DFT results

At the TPSS level, ordered Mg₀.₇₅Zn₀.₂₅Te [P-43m] ((111) in-plane biaxial strain of +2%) shows a calculated bandgap of 1.85 eV. At the PBEsol level, MoMn₅Ir₂ [Amm2] ((010) in-plane biaxial strain of -1.6%) shows a calculated bandgap of 0.00 eV. According to HSE06@PBE, GaAlAs2 [Cm] (-1.6% biaxial strain in the (100) plane) has a calculated bandgap of 1.72 eV. At the r2SCAN0 level, ordered WS₁.₂₅Se₀.₇₅ [Pm] (46% unlike-species pairs, Pm ordering) shows a calculated bandgap of 2.14 eV. According to r2SCAN+rVV10, SnPtS2Se2 [P3m1] has a calculated bandgap of 0.45 eV. At the rev-vdW-DF2 level, NaSb₂NbO₆ [P4mm] (under 1 GPa) shows a calculated bandgap of 0.64 eV. At the PBEsol level, RbYOTe [Pmm2] (remark: doubtful: the gap is so narrow that the bands may be crossed or inverted) shows a calculated bandgap of 0.12 eV. At the LDA level, BiSbTe₃ [Cm] (under 1 GPa) shows a calculated bandgap of 0.00 eV. At the PBEsol level, PbSi₂ [P3m1] shows a calculated bandgap of 0.00 eV. At the PBEsol level, ordered Mg₀.₂₅Zn₀.₇₅O [Pmm2] shows a calculated bandgap of 1.14 eV. In the lab, Mg0.25Zn0.75O (alloy, wurtzite, P63mc) shows a band gap of 3.8 eV (film, 300 K, optical absorption). At the PBEsol level, ordered Ga₀.₅Al₀.₅N [P3m1] ((0001) in-plane biaxial strain of -3%) shows a calculated bandgap of 2.91 eV. At the WC level, MnFe2Ni3 [P2/m] (-2.25% biaxial strain in the (001) plane) shows a calculated bandgap of 0.00 eV. According to PBEsol, MgSnZn₂O₄ [P-42m] (+0.8% strain applied along the [001] axis) has a calculated bandgap of 0.65 eV. At the LDA level, an ultrathin sheet of ordered In₀.₅Ga₀.₅Se shows a calculated bandgap of 1.62 eV. According to PBE0@PBE, GaAlAsSb [R3m] (at 3 GPa) has a calculated bandgap of 1.70 eV. At the PBE level, ordered Pd₂Ge₀.₅Si₀.₅ [P-6] ((0001) in-plane biaxial strain of -1.5%) shows a calculated bandgap of 0.00 eV.